DFT results

Within DFT-LDA, Sr$_2$TeI$_2$ (P-3m1) (+2% biaxial strain in the (0001) plane) (remark: without LO-TO splitting) is found to have a highest phonon wavenumber at q = 0 (without LO–TO splitting) of 149 cm^-1.
L10 NiFe (P4/mmm) was studied in GGA-PBEsol (remark: without LO-TO splitting), where its highest phonon wavenumber at q = 0 (without LO–TO splitting) equals 301 cm^-1.
Within HSE06 hybrid DFT, Ag$_3$Pd (I4/mmm) (on the lattice of Ag3Cu) (remark: without LO-TO splitting) is found to have a highest phonon wavenumber at q = 0 (without LO–TO splitting) of 186 cm^-1.
HfTi$_3$Mo$_2$Pt$_2$ (I4mm) (+2.4% biaxial strain in the (110) plane, other dimensions held) was studied in r2SCAN meta-GGA (remark: without LO-TO splitting), where its highest phonon wavenumber at q = 0 (without LO–TO splitting) equals 274 cm^-1.
Within HSE06 hybrid DFT, In$_2$Se (P-3m1) (-0.5% biaxial strain in the (11-20) plane) (remark: without LO-TO splitting) is found to have a highest phonon wavenumber at q = 0 (without LO–TO splitting) of 119 cm^-1.
Zn$_2$HgAsI$_3$ (Pm) (+2.4% biaxial strain in the (010) plane) was studied in GGA-PBEsol (remark: without LO-TO splitting), where its highest phonon wavenumber at q = 0 (without LO–TO splitting) equals 251 cm^-1.
Sc$_2$RhPd (P4/mmm) was studied in HSE06 hybrid DFT (remark: without LO-TO splitting), where its highest phonon wavenumber at q = 0 (without LO–TO splitting) equals 303 cm^-1.
In experiments on WSi2 (I4/mmm), the highest zone-centre phonon is 450 cm⁻¹ (film, Raman scattering). hexagonal WSi$_2$ (P6$_2$22) (+1% biaxial strain in the (10-10) plane) was studied in PET-MAD-S 1.6+D3(BJ) (machine-learned potential) (remark: without LO-TO splitting), where its highest phonon wavenumber at q = 0 (without LO–TO splitting) equals 428 cm^-1.
Within SG4, ilmenite-type ZnTiO$_3$ (R-3) (+2.4% biaxial strain in the (0001) plane, other dimensions held) (remark: without LO-TO splitting) is found to have a highest phonon wavenumber at q = 0 (without LO–TO splitting) of 650 cm^-1.
Li6PO5Br (F-43m) (on the lattice of Li6PO5Cl) was studied in GGA-PBEsol (remark: without LO-TO splitting), where its highest phonon wavenumber at q = 0 (without LO–TO splitting) equals 1018 cm^-1.
WMoSi2C4 (P3m1) was studied in PET-OMat-S (machine-learned potential) (remark: without LO-TO splitting), where its highest phonon wavenumber at q = 0 (without LO–TO splitting) equals 787 cm^-1.
Within GGA-PBEsol, AgCuIn$_2$Te$_4$ (I-4) (remark: without LO-TO splitting) is found to have a highest phonon wavenumber at q = 0 (without LO–TO splitting) of 172 cm^-1.
Cs$_2$PdSe$_2$ (Immm) was studied in PET-OMAD-S (machine-learned potential) (remark: without LO-TO splitting), where its highest phonon wavenumber at q = 0 (without LO–TO splitting) equals 229 cm^-1.
La$_2$AuAg$_3$ (Pmm2) (at 3 GPa) was studied in PET-OMat-S (machine-learned potential) (remark: without LO-TO splitting), where its highest phonon wavenumber at q = 0 (without LO–TO splitting) equals 166 cm^-1.
Within r²SCAN+D3(BJ), C$_2$ClNO (P-1) (remark: without LO-TO splitting) is found to have a highest phonon wavenumber at q = 0 (without LO–TO splitting) of 2302 cm^-1.
Ta$_3$W$_2$Mo (P4/mmm) was studied in GGA-PBEsol (remark: without LO-TO splitting), where its highest phonon wavenumber at q = 0 (without LO–TO splitting) equals 230 cm^-1.